crystal & space group & case & functional & remark & result & expt. \\
\hline
S5SnTeV2 & P3m1 & +0.5% (0001) biaxial strain & vdW-DF2 & - & density of states within about 0.2 eV of the Fermi energy 0.327 states/eV per atom; spin polarization P close to the Fermi level 29.04 %; largest atomic spin magnetic moment 1.201 Bohr magnetons; E_strain 0.478 meV per atom; average in-plane stress (tensile positive) 0.705 GPa & - \\
Hf2N5NbZr2 & R-3m & cell parameters taken from Hf2Ti2NbN5 & r2SCAN meta-GGA & - & nearest-neighbor distance averaged over all atoms 2.185 Å; average distance from the Zr site to its 6 nearest neighbors 2.227 Å & - \\
C6Cl6 & P21/c & - & LMBJ & doubtful & hole eff. mass (directional harmonic avg.) 2.748 m₀ & - \\
Ba2HfTaO6 & P4/mmm & - & DFT (PBEsol) & without LO-TO splitting & highest Γ-point phonon frequency 741 cm^-1 & - \\
Ag10AlAu2In3 & Pmmm & - & r2SCAN meta-GGA & - & volume per atom 18.0 Å³/atom & - \\
delta-AuSn & P63/mmc & -1% (0001) biaxial strain & r2SCAN meta-GGA & - & volume per atom 22.7 Å³/atom & unstrained AuSn (P63/mmc): volume 22.35 Å³/atom (diffraction) \\
B13P2 & R-3m & - & DFT (PBEsol) & - & volume per atom 8.9 Å³/atom & - \\
AuBiCa & P63/mmc & at p = 8 GPa & r2SCAN meta-GGA & - & a-axis length 4.694 Å; cell length c 7.462 Å; D_calc 10.40 g cm⁻³; nearest-neighbor distance averaged over all atoms 2.904 Å; shortest Ca nearest-neighbour distance 3.290 Å; distance from calcium to the furthest atom in its first coordination sphere 3.290 Å & - \\
BaLi2Si & P63/mmc & - & HSEsol & - & computed band-gap energy 0.00 eV & - \\
ZnAl2SnN4 & Pm & - & SOGGA11 & - & hole eff. mass (directional harmonic avg.) 0.594 m₀; polycrystalline shear modulus in the Voigt-Reuss-Hill approximation 82.05 GPa; polycrystalline Young's modulus (Hill) 212.4 GPa; ν (Hill average) 0.294; vL (polycrystal) 7.395 km s⁻¹ & - \\
Co5Pd3 & R3m & ferromagnetic & optPBE-vdW & doubtful: it includes the strain energy of another functional's geometry & ΔEf 0.10 eV per atom & - \\
F6MnSr2 & Cmce & - & HSE06 hybrid DFT & - & largest atomic spin magnetic moment 4.643 Bohr magnetons & - \\
F6GeLiRb & P312 & +2% (11-20) biaxial strain & r2SCAN meta-GGA & - & computed smallest direct gap 7.154 eV & - \\
C3H9In & P42/n & at p = 4.5 GPa & PET-OMat-S+D3(BJ) (machine-learned potential) & - & volume per atom 7.8 Å³/atom & C3H9In (P42/n) at ambient pressure: volume 10.27 Å³/atom (100 K, diffraction) \\
Ni3Sn4 & P-3m1 & - & r2SCAN meta-GGA & - & volume per atom 18.9 Å³/atom & Ni3Sn4 (C2/m): volume 17.86 Å³/atom (diffraction) \\
bismuth orthoniobate & I41/amd & - & MS0 & - & volume per atom 15.7 Å³/atom & BiNbO4 (P-1): volume 13.55 Å³/atom (diffraction) \\